Simulation summary

MnO₄PtRb₃ (No. 63) / PBE+U / formation energy -1.58 eV/atom
AlGaO₃ (No. 161), -3% (0001) biaxial strain / DFT-PBE / average volume per atom 9.0 Å^3/atom
zinc-blende BP (F-43m) / DFT-PBEsol / calculated minimum direct band gap 3.379 eV; vs experiment: BP (F-43m): smallest direct gap 4.25 eV (film, photo- and electroreflectance)
VNbC2 (P4/mmm) / DFT-PBEsol / C13 126.5 GPa / C33 709.3 GPa / C44 180.9 GPa / Poisson's ratio (Hill) 0.222 / aggregate compressional wave velocity VP 9.398 km/s / polycrystalline shear wave velocity 5.616 km/s
WFe (Cmmm) / DFT-PBEsol / a-axis length 3.131 Å / b 4.183 Å / lattice constant c 4.080 Å / D_calc 14.90 g/cm3 / average nearest-neighbour interatomic distance 2.571 Å / minimum distance from Fe to its nearest neighbors 2.571 Å
caesium-I / PET-OMat-S (machine-learned potential) / C11 -4.89 GPa / C12 3.92 GPa / C44 1.52 GPa; vs experiment: C11 2.47 GPa (bcc), C12 2.08 GPa (0 K), C44 1.5 GPa (bcc, 298 K)
AlSe₃Y (No. 155) / DFT-PBE / calculated electronic band gap 1.07 eV
CsCl-type tin antimonide / PET-OMAD-S (machine-learned potential) / average volume per atom 26.0 Å^3/atom; vs experiment: SnSb (Fm-3m): volume 28.79 Å³/atom (diffraction)
rocksalt lithium chloride (No. 225), pressure: 12 GPa / DFT-PBE / calculated electronic band gap 6.93 eV; vs experiment: LiCl (Fm-3m) at ambient pressure: optical gap 8.6 eV (lowest absorption peak)
ReSe₄Sn (No. 164), pressure: 1.5 GPa / DFT (LDA) / magnetization M 0.14 μB/atom
Ga₃InN₄ (No. 156) / DFT-r2SCAN / effective mass of electrons 0.13 m_e
NiPd₂PtSi₄ (No. 6) / DFT-r2SCAN / calculated electronic band gap 0.00 eV
Pb3Si (P3m1) / DFT-PBE / average DOS within approximately ±0.2 eV of the Fermi level 0.318 states/eV per atom
MoN₅W₄ (No. 8) / PET-MAD-S 1.6 (machine-learned potential) / formation energy -0.24 eV/atom
BiNa₆P (No. 166), (0001) plane strained biaxially by +3.6%, remaining dimensions unchanged / DFT-HSE06 / calculated electronic band gap 0.33 eV
B₂NP (No. 156) / PBE+D3(BJ) / formation energy -0.02 eV/atom
GaIn₃N₄ (No. 156) / DFT-r2SCAN / K0 149 GPa
S₃TeTi₄ (No. 187), +4.5% shear, axes [11̄00] and [112̄0] / DFT-PBE / average DOS within approximately ±0.2 eV of the Fermi level 0.607 states/eV per atom / energy difference ΔE with respect to the unstrained lattice 6.009 meV atom⁻¹ / shear stress component 2.663 GPa
4H-zinc(II) selenide / DFT-PBEsol (remark: doubtful) / static relative permittivity 10.1; vs experiment: ZnSe (cubic): static permittivity 9.12 (same clamped and unclamped)
GeHfTe₄ (No. 36) / rev-vdW-DF2 / hole effective mass (harmonic mean over directions) 0.383 m_e
LuN₃Y₂ (No. 164) / DFT-PBEsol / Hill-averaged shear modulus GH 136.9 GPa / Hill-averaged Young's modulus 327.1 GPa / C11 358.8 GPa / C12 86.41 GPa / C13 89.53 GPa / C33 356.8 GPa
L10 GaTi, ε_[001] = +2.4%, uniaxial / DFT-PBE / average DOS within approximately ±0.2 eV of the Fermi level 0.731 states/eV per atom / average vF 4.123 10⁵ m/s / energy difference ΔE with respect to the unstrained lattice 3.270 meV atom⁻¹ / longitudinal stress in uniaxial tension (+) or compression (−) 3.082 GPa
Cs₂NiO₂ (No. 139), at the lattice parameters of Rb₂NiO₂ / DFT-PBEsol / K0 51 GPa
AgCu₂Sb (No. 156), ε_[112̄0] = -0.75%, uniaxial / DFT-PBE / calculated electronic band gap 0.00 eV